Simulation summary

| Formula | Symmetry | Case | Theory | Remark | Result | measured |
|---|---|---|---|---|---|---|
| CrCl3 | - | sheet | PBE | - | maximum local spin moment 3.136 μB | - |
| Li4Mn3GaO8 | C2 | - | r2SCAN | - | maximum local spin moment 3.730 μB | - |
| Fe2CoNi2 | No. 107 | -3.6% uniaxial strain along [001] | PBEsol | - | maximum local spin moment 2.338 μB; stress along the uniaxial loading direction (positive for tension) -6.397 GPa | - |
| Cs4RhPtF12 | No. 164 | - | PW91 | - | maximum local spin moment 0.652 μB | - |
| ilmenite CoSnO3 | - | - | PBE+U | - | maximum local spin moment 2.730 μB | - |
| Ruddlesden-Popper La2CoO4 | No. 139 | spins alternating (110) planes | PBE | doubtful | maximum local spin moment 0.899 μB; E − E(FM start) 131.2 meV per Co atom | La2CoO4 (phase not stated): ordered moment 2.9 μB (single crystal, for Co, same in both magnetic phases, not corrected for zero-point reduction, neutron diffraction) |
| GdGa2AlO6 | No. 146 | -0.75% uniaxial strain along [0001] | PBEsol | - | maximum local spin moment 6.780 μB; strain energy 0.486 meV per atom; stress along the uniaxial loading direction (positive for tension) -1.683 GPa | - |
| FePS3 | C2/m | +2.4% biaxial strain in the (001) plane, other dimensions held | rev-vdW-DF2 | not the ground state | maximum local spin moment 3.162 μB; strain energy 9.826 meV per atom; average in-plane stress (σ_xx + σ_yy)/2 (tensile > 0) 3.507 GPa | unstrained FePS3 (monoclinic layered, C2/m): ordered moment 4.52 μB (single crystal, for Fe, 2 K, single-crystal neutron diffraction) |
| MnBr2 | C2/m | at 4.5 GPa | rev-vdW-DF2 | - | maximum local spin moment 4.315 μB | MnBr2 (CdI2 type, P-3m1) at ambient pressure: ordered moment 5 μB (for Mn) |
| NaLaMn2F8 | I422 | - | r2SCAN | - | maximum local spin moment 4.630 μB | - |
| NdOCl | No. 67 | +1% uniaxial strain along [100] | PBE | - | maximum local spin moment 2.826 μB; strain energy 0.602 meV per atom; stress along the uniaxial loading direction (positive for tension) 1.130 GPa | - |
| Sc3Ni5B2 | No. 127 | - | PBE | - | maximum local spin moment 0.000 μB | - |
| KNaFeF4 | I4mm | at 12 GPa | PBEsol | - | maximum local spin moment 3.186 μB | - |
| Li4VH4 | No. 87 | - | optB88-vdW | not the ground state | maximum local spin moment 2.345 μB | - |
| Gd4Zn3Si5 | P-6m2 | - | PBE+U | - | maximum local spin moment 6.950 μB | - |
| CoZnO3 | No. 148 | - | r2SCAN | - | maximum local spin moment 0.649 μB | - |